Calculated properties

We ran the learned potential PET-MAD, at its own relaxed structure and not DFT's on AgBaGaSe3 (Cmc21) and found that its volume in a learned potential, at its own relaxed structure is 26.48 Å³ per atom, its formation energy in a learned potential, at its own relaxed structures is -1.082 eV per atom and its energy above rivals in a learned potential, at its own relaxed structures is 115 meV per atom.
When GaC (P-3m1) is calculated with r²SCAN+rVV10, the density is 5.51 g/cm³, the energy above competing phases is 574 meV/atom, the cohesive energy is 4.80 eV/atom and the states at Fermi level is 0.22 per eV per atom.
We ran r²SCAN on Al3ZnSc2 (No. 69) and found that its formation energy is -0.49 eV per atom.
We ran r²SCAN+U on Pd2NiO5 (No. 2) and found that its calculated band gap is 0.11 eV.
We ran r²SCAN on Ti4O3N2 (No. 12) (remark: the magnetic order is undecided) and found that its largest atomic moment is 0.71 μB, its magnetisation is 0.00 T, its size of the spin polarisation at Fermi level is 0.00 % and its lead of parallel spins over the best other order is -1 meV per magnetic atom.
We ran r²SCAN+U on VCr2O5 (No. 8) (remark: the magnetic order is undecided) and found that its magnetic moment is 0.12 μB per atom.
When Cu7O3 (No. 64) is calculated with r²SCAN, the magnetic moment is 0.00 μB per atom.
We ran r²SCAN+U+rVV10 on Cr2AuSbO4 (No. 14) and found that its density is 7.90 g/cm³, its energy above competing phases is 51 meV/atom and its states at Fermi level is 0.09 per eV per atom.
When Ni3GeO5 (P-1) is calculated with r²SCAN+U, the largest atomic moment is 1.70 μB, the magnetisation is 0.26 T and the lead of parallel spins over the best other order is -42 meV per magnetic atom.
We ran r²SCAN on MnRhAuAl2 (I4mm) and found that its volume is 14.6 Å³ per atom.
We ran r²SCAN on GaCo2As (No. 4) and found that its formation energy is -0.04 eV per atom.
When V2Ti4Sr5KN12 (No. 99) is calculated with r²SCAN, the formation energy is -1.43 eV per atom.
Experimentally, CoF2 (P42/mnm) has an ordered moment of 2.57 μB (for Co, at a low temperature). When fluorite-type cobalt(II) fluoride is calculated with r²SCAN+U, the largest atomic moment is 2.71 μB, the magnetisation is 0.00 T and the lead of parallel spins over the best other order is -10 meV per magnetic atom.
When α-Ga2O3 (R-3c) (plane: (0 0 1), along: 1 0 0) is calculated with r²SCAN, the ideal shear strength of the (001) planes along a is 9.6 GPa and the shear strain at the peak stress is 15 %.
Experiment gives ThC (Fm-3m) a bulk modulus of 147 GPa (for a composition of about ThC₀.₉₅, at 300 K, by x-ray diffraction under pressure, on a powder). We ran r²SCAN, Reuss's bound at 300 K on rock-salt thorium monocarbide (No. 225) and found that its Reuss bulk modulus at 300 K by r2SCAN is 135.7 GPa.
When SiTeSe (No. 12) is calculated with HSE, the calculated band gap is 1.51 eV.